Computed values

| compound | symmetry | system | functional | remark | result | lab value |
|---|---|---|---|---|---|---|
| NdAl2BO6 | R32 | - | GGA-PBEsol | not the ground state | enthalpy of formation -2.64 eV atom⁻¹ | - |
| Cs2GeCl6 | No. 225 | -2.25% biaxial strain parallel to (001), zero out-of-plane strain | PET-MAD-S 1.6 (machine-learned potential) | without LO-TO splitting | highest Γ-point phonon frequency 297 cm⁻¹ | - |
| Hf3Ag | No. 221 | - | r²SCAN | without LO-TO splitting | highest Γ-point phonon frequency 157 cm⁻¹ | - |
| GeSe | - | sheet, +3% biaxial strain in its plane | PW91 | - | electron affinity 3.67 eV | - |
| h-BN | P63/mmc | -1% uniaxial strain along [11-20] | GFN1-xTB (tight binding) | - | V/N 9.1 Å³ per atom | unstrained BN (P63/mmc): volume 9.04 Å³/atom (diffraction) |
| Fe3NiSi8 | No. 47 | - | GGA-PBE | - | V/N 13.1 Å³ per atom | - |
| HfZr2TiO8 | Pm | +2.4% biaxial strain in the (001) plane | PET-MAD-S 1.6 (machine-learned potential) | - | strain energy 8.282 meV/atom; mean biaxial stress (tension positive) 4.623 GPa | - |
| TaNbMoP3 | No. 38 | uniaxial strain ε = +2% along [100] | r²SCAN | - | unit-cell edge length a 6.661 Å; unit-cell parameter b 3.270 Å; lattice parameter c 17.04 Å; density 8.280 g/cm^3; avg. NN distance r_NN 2.503 Å; minimum first-shell coordination distance d_min of Nb 2.534 Å | - |
| MgCdPI | No. 156 | +1% (0001) biaxial strain | HSE | - | computed VBM–CBM gap 1.16 eV | - |
| BaCaTi2O6 | Imm2 | -1% biaxial strain in the (100) plane | rigid-ion Morse (force field) | - | V/N 12.0 Å³ per atom | - |
| PrAu2Cd | No. 225 | +2.25% biaxial strain parallel to (001), zero out-of-plane strain | GGA-PBEsol | not the ground state | average DOS within approximately ±0.2 eV of the Fermi level 2.671 states/eV per atom; mean Fermi velocity ⟨v_F⟩ 1.378 10⁵ m/s; electron spin polarization in an energy window around E_F 75.51 %; largest on-site spin moment 2.009 μ_B; strain energy 9.413 meV/atom; mean biaxial stress (tension positive) 3.629 GPa | - |
| Sn3SSe5 | No. 146 | +1.5% biaxial strain parallel to (0001), zero out-of-plane strain | PBE+D3 | doubtful | electron effective mass m* 0.09 m_0 | - |
| Cu4Mn4PAs3 | No. 38 | -2% (001) biaxial strain | GGA-PBEsol | not the ground state; doubtful | unit-cell edge length a 3.419 Å; unit-cell parameter b 6.922 Å; minimum first-shell coordination distance d_min of As 2.324 Å; largest As–ligand distance in the first coordination shell 2.610 Å; (001) out-of-plane strain 1.229 % | - |
| Al4PAs3 | R3m | +3% biaxial strain in the (0001) plane | GGA-PBEsol | - | strain energy 18.76 meV/atom; mean biaxial stress (tension positive) 4.430 GPa | - |
| La2ScTiO6 | I4/m | - | r²SCAN | - | DOS at E_F 0.378 states/eV per atom; electron spin polarization in an energy window around E_F 93.31 %; largest on-site spin moment 0.513 μ_B | - |
| Bi2Ti2O7 | Fd-3m | - | MACE-MPA-0 (machine-learned potential) | - | enthalpy of formation -2.37 eV atom⁻¹ | - |